Computed values

* Ba-Mg-Bi compound Ba$_{2}$MgBi$_{2}$ [Cmc2$_{1}$], (110) slab, 19.2 Å thick film: HSE06 calculated lowest direct bandgap 0.942 eV
* B$_{5}$As$_{3}$Sb$_{2}$(100) slab [C2], 7.8 Å thick film: PBEsol calculated lowest direct bandgap 0.376 eV
* LaAgOSe(100) slab [P4/nmm], 6.1 Å thick film: HISS calculated lowest direct bandgap 1.673 eV
* NbSe$_{2}$Cl$_{2}$ [P$\bar{1}$], free-standing 2D crystal, 2 monolayers: HSE12s calculated lowest direct bandgap 2.046 eV
* Zn$_{2}$PAt(110) slab [I$\bar{4}$2d], 6.3 Å thick film: PBEsol calculated lowest direct bandgap 1.968 eV
* TiSiC2 [R3m]: r²SCAN calculated lowest direct bandgap 1.416 eV
* Pt$_{5}$Se$_{9}$Te [Cm], free-standing 2D crystal, 2 monolayers: r2SCAN+rVV10+SOC calculated lowest direct bandgap 0.537 eV
* barium copper sulfide (BaCu$_{2}$S$_{2}$) [Pnma], (001) slab, 20.4 Å thick film: PBEsol calculated lowest direct bandgap 0.878 eV [lab value: bulk BaCu2S2 (α, Pnma): band gap = 2.3 eV]
* Zn2NBr [Pna21], (100) surface, 6.2 Å film: HISS+SOC calculated lowest direct bandgap 3.937 eV [lab value: bulk Zn2NBr (Pna21): band gap = 3.28 eV]
* AgInSe2, (11-20) film, about 9 Å thick (on the ordered crystal's own axes), with S for the outermost Se: r²SCAN calculated lowest direct bandgap 1.027 eV
* LaSbO$_{4}$(001) slab [C2/c], 6.1 Å thick film: HISS calculated lowest direct bandgap 4.640 eV
* cadmium mercury sulfide (CdHgS$_{2}$) [P3m1], (11$\bar{2}$0) slab, 4.1 Å thick film: HSE12s calculated lowest direct bandgap 2.757 eV